Simulation summary

Task: estimate the TPSSh result for TiBi2CaO6 [R3, no. 146] (pressure: 8 GPa).
Answer: calculated lowest direct bandgap 3.839 eV

Task: estimate the DFT (LDA) result for FeCo9Pd2 [P3m1] (on the lattice of FeCo9Ni2).
Answer: magnetic moment per atom 1.33 Bohr magnetons per atom

Task: estimate the r2SCAN+rVV10 result for HfCo6Ge6 [P6/mmm] (remark: doubtful: it includes the strain energy of another functional's geometry).
Answer: formation enthalpy -0.20 eV atom⁻¹

Task: estimate the hybrid DFT (HSE06) result for NbLi2F6 [P-31m, no. 162].
Answer: electronic density of states near the Fermi level (within about 0.2 eV) 1.075 states/eV per atom

Task: estimate the hybrid DFT (HSE06) result for tetragonal WO3 [P4/ncc] (+1.5% uniaxial strain along [001]).
Answer: calculated lowest direct bandgap 2.231 eV and 50th-percentile optical transition energy 5.986 eV
Measurements on unstrained WO3 (P21/c) find a smallest direct gap of 3.5 eV (direct optical gap, photoelectrochemical).

Task: estimate the MACE-MPA-0 (machine-learned potential) result for OsSb6O12 [R-3] (remark: doubtful: it includes the strain energy of another functional's geometry).
Answer: formation enthalpy -1.35 eV atom⁻¹

Q: What does rVV10 give for MnVBaP2 [I-4m2, no. 119] (remark: doubtful; without LO-TO splitting)?
A: The top zone-centre optical mode is 356 cm⁻¹.

Q: What does LDA+SOC give for SnPt6Ti [P4/mmm, no. 123]?
A: The calculated band gap is 0.00 eV.

Q: What does r2SCAN+D3(BJ) give for ordered MoSe1.5Te0.5 [Pm, no. 6]?
A: The calculated band gap is 0.00 eV.
Experiment gives MoSe1.5Te0.5 (alloy, P63/mmc) an optical gap of 1.42 eV (1 layer, photoluminescence peak).

Task: estimate the TASK result for Ga2TeSe [P-3m1] (at 2 GPa).
Answer: calculated band gap 1.17 eV
When GaTe0.5Se0.5 (alloy, monoclinic, C2/m) is measured, the band gap is 1.8 eV (nanostructure, photoluminescence).

Q: What does DFT (r2SCAN) give for Pb3SnSc8N2 [Amm2, no. 38]?
A: The density is 6.438 g/cm3, the mean nearest-neighbor separation is 2.460 Å, the cell parameter a is 6.224 Å, the b is 6.224 Å, the lattice parameter c is 15.02 Å and the ⟨d_NN⟩ (Pb site, 9-fold coordination) is 3.107 Å.

Q: What does hybrid DFT (HSE06) give for CdSnTeSe [P4/mmm, no. 123] (pressure: 2 GPa)?
A: The calculated band gap is 0.00 eV.

Q: What does DFT (PBEsol) give for GaNiV4C2 [P-6m2, no. 187]?
A: The electronic density of states near the Fermi level (within about 0.2 eV) is 0.635 states/eV per atom.

Task: estimate the HSEsol result for WV4C4O [R-3m, no. 166].
Answer: calculated band gap 0.00 eV

Task: estimate the DFT (PBEsol) result for PdPt2Co [P4/mmm, no. 123] (parallel spin configuration).
Answer: largest atomic spin magnetic moment 1.958 μB, electronic density of states near the Fermi level (within about 0.4 eV) 1.187 states/eV per atom and DOS spin polarization near E_F -22.43 %

Task: estimate the DFT (r2SCAN) result for MgZn3Hg2Te6 [C2] (+1.6% biaxial strain in the (001) plane, other dimensions held).
Answer: hole effective mass (harmonic mean over directions) 0.195 m0, energy difference ΔE with respect to the unstrained lattice 4.567 meV/atom and direction-averaged in-plane stress σ_ip (positive for tension) 1.438 GPa

Q: What does r2SCAN+D3(BJ) give for Al2SnI6 [R3]?
A: The calculated lowest direct bandgap is 2.574 eV.

Q: What does DFT (PBEsol) give for MoV2Si5C8 [R3m, no. 160]?
A: The electronic density of states near the Fermi level (within about 0.4 eV) is 0.376 states/eV per atom.

Task: estimate the r2SCAN+D3(BJ) result for paraelectric thiourea (thiocarbamide) (pressure: 4.5 GPa).
Answer: maximum first-shell bond length around nitrogen 1.020 Å and ΔV/V -18.06 %

Q: What does DFT (r2SCAN) give for CuSc3O [Cmcm, no. 63] (under uniaxial strain of +2% in the [100] direction, other dimensions fixed)?
A: The electronic density of states near the Fermi level (within about 0.2 eV) is 0.861 states/eV per atom, the energy difference ΔE with respect to the unstrained lattice is 3.549 meV/atom and the σ_uniaxial (tensile > 0) is 3.628 GPa.

Q: What does PBEsol+DMFT give for TcCsBr6 [R-3m, no. 166] (at the lattice parameters of CsTcCl6)?
A: The calculated band gap is 0.00 eV.

Q: What does r2SCAN+rVV10 give for GaBi3S3Te3 [Pm, no. 6] (at the lattice parameters of Bi3SbS3Te3)?
A: The calculated lowest direct bandgap is 0.881 eV.

Q: What does DFT (PBEsol) give for Al3AgNiPtZr3 [P-6, no. 174]?
A: The lowest optical phonon frequency at Γ (imaginary shown as negative) is 101.3 cm⁻¹.

Q: What does SevenNet-l3i5 (machine-learned potential) give for PtCr [Pmma, no. 51] ((001) in-plane biaxial strain of -2%)?
A: The energy difference ΔE with respect to the unstrained lattice is 15.24 meV/atom and the direction-averaged in-plane stress σ_ip (positive for tension) is -9.093 GPa.